First-principles data

Compound; Space group; System; Theory; Result; experimental value
paramontroseite VO₂; -; -; DFT-r2SCAN; "lattice constant a 9.284 Å; lattice constant b 2.835 Å; lattice constant c 4.808 Å; density 4.354 g/cm³; mean distance to the nearest neighbour 1.845 Å; mean distance from V to its 6 nearest neighbours 1.929 Å"; a = 9.446 Å (quoted from Muller and Joubert, on the paper's own axes), density = 4 g/cm³ (paramontroseite, orthorhombic)
Bi₅S₇; #12; -; DFT-r2SCAN; "lattice constant a 13.24 Å; lattice constant b 4.146 Å; lattice constant c 12.02 Å"; -
GeSe₂; #122; Sn substitutional on Ge (Sn_Ge), 1 out of 10; DFT-r2SCAN; "lattice constant a 5.976 Å; lattice constant c 9.627 Å; mean distance from the doped site to its 4 nearest neighbours 2.546 Å; change in volume per atom 1.587 %"; -
Ca2PtAu; Fm-3m; Zr substituting for Ca, 1 in 16; DFT-r2SCAN; "lattice constant a 7.061 Å; mean distance from the doped site to its 8 nearest neighbours 2.833 Å; change in volume per atom -0.238 %"; -
AlB2-type MnB₂; -; -; DFT-r2SCAN; "lattice constant a 3.008 Å; lattice constant c 3.026 Å"; a = 3.005, c = 3.038 Å (diffraction)
ThCr2Si2-type SrCo₂Si₂; #139; -; DFT-r2SCAN; "lattice constant a 3.904 Å; lattice constant c 10.86 Å; density 5.252 g/cm³; mean distance to the nearest neighbour 2.432 Å; shortest distance between two atoms 2.241 Å"; a = 3.974 Å (powder X-ray diffraction)
ZrSnSe₄; -; freestanding sheet; DFT-r2SCAN; "lattice constant a 6.623 Å; lattice constant b 7.727 Å; height between the outermost atoms 3.173 Å"; -
TiGe₃O₈; #47; Ga substitutional on Ge (Ga_Ge) (site 2 of 3), 1 out of 9; DFT-r2SCAN; "lattice constant a 2.891 Å; lattice constant b 6.312 Å; lattice constant c 6.367 Å; mean distance from the doped site to its 6 nearest neighbours 1.963 Å; change in volume per atom 0.786 %"; -
TaPtS₂Se₂; #156; -; r2SCAN+rVV10; "lattice constant a 3.529 Å; lattice constant c 11.66 Å"; -
Ag2CuPS4; I-4; As substituting for P, 1 in 4; DFT-r2SCAN; "lattice constant a 5.654 Å; lattice constant c 10.08 Å; mean distance from the doped site to its 4 nearest neighbours 2.211 Å; change in volume per atom 1.379 %"; -
Mg₃RhPd₂Ga₃; #189; In substitutional on Mg (In_Mg), 1 out of 9; DFT-r2SCAN; "lattice constant a 7.335 Å; lattice constant c 3.117 Å; mean distance from the doped site to its 13 nearest neighbours 2.933 Å; change in volume per atom 0.643 %"; -
Ta₂Se; #129; Sb substitutional on Ta (Sb_Ta) (13-fold site), 25% Sb substitution; r2SCAN+D3(BJ); "lattice constant a 3.453 Å; lattice constant c 9.798 Å; mean distance from the doped site to its 13 nearest neighbours 3.066 Å; change in volume per atom 3.948 %"; -
ordered Mg₀.₂₅Zn₀.₂₅Hg₀.₅Te; #42; -; DFT-PBEsol; "lattice constant a 9.068 Å; lattice constant b 9.070 Å; lattice constant c 12.64 Å; density 6.394 g/cm³; mean distance to the nearest neighbour 2.701 Å; mean distance from Hg to its 4 nearest neighbours 2.816 Å"; -
ordered Rb₀.₅K₁.₅CdSn; #6; -; DFT-r2SCAN; "lattice constant a 6.944 Å; lattice constant b 6.503 Å; lattice constant c 7.107 Å"; -
La2Rh3CuGa4; P-4m2; Pt substituting for Rh (4-fold site), 16.7% Pt; DFT-r2SCAN; "lattice constant a 4.320 Å; lattice constant c 10.12 Å; mean distance from the doped site to its 4 nearest neighbours 2.526 Å; change in volume per atom 0.664 %"; -
chalcopyrite CuInS2; I-42d; C substituting for S, 1 in 16; DFT-r2SCAN; "lattice constant a 5.490 Å; lattice constant c 10.99 Å; mean distance from the doped site to its 4 nearest neighbours 2.036 Å; change in volume per atom -2.461 %"; -
V₂WSi₆; #21; -; DFT-r2SCAN; "lattice constant a 4.580 Å; lattice constant b 7.906 Å; lattice constant c 6.367 Å; density 6.542 g/cm³; mean distance to the nearest neighbour 2.475 Å; shortest distance between two atoms 2.441 Å"; -
RbC₂N₂I₃; #59; -; DFT-r2SCAN; "lattice constant a 6.947 Å; lattice constant b 16.17 Å; lattice constant c 4.454 Å"; -
Co₂B; #140; Al substitutional on B (Al_B), 1 out of 8; DFT-r2SCAN; "lattice constant a 5.004 Å; lattice constant c 4.310 Å; mean distance from the doped site to its 10 nearest neighbours 2.257 Å; change in volume per atom 4.624 %"; -
MgPd₃Au₁₂; #123; Zn substitutional on Pd (Zn_Pd) (site 2 of 2), 1 out of 6; DFT-r2SCAN; "lattice constant a 4.084 Å; lattice constant c 16.21 Å; mean distance from the doped site to its 12 nearest neighbours 2.868 Å; change in volume per atom -0.133 %"; -
WRh₃; #194; Cd substitutional on Rh (Cd_Rh), 1 out of 18; DFT-r2SCAN; "lattice constant a 5.494 Å; lattice constant c 4.372 Å; mean distance from the doped site to its 12 nearest neighbours 2.768 Å; change in volume per atom 1.520 %"; -
Cu3NbSeTe3; R3m; Bi substituting for Se, 1 in 4; DFT-r2SCAN; "lattice constant a 8.311 Å; lattice constant c 10.36 Å; mean distance from the doped site to its 4 nearest neighbours 2.703 Å; change in volume per atom 1.019 %"; -
Cu7Al; Fm-3m; Ga substituting for Al, 1 in 4; DFT-r2SCAN; "lattice constant a 7.225 Å; mean distance from the doped site to its 12 nearest neighbours 2.560 Å; change in volume per atom 0.029 %"; -
InAu₂SnBi; #12; -; DFT-PBEsol; "lattice constant a 13.82 Å; lattice constant b 4.383 Å; lattice constant c 10.40 Å; density 11.30 g/cm³; mean distance to the nearest neighbour 2.825 Å; β of the conventional cell 128.7 °"; -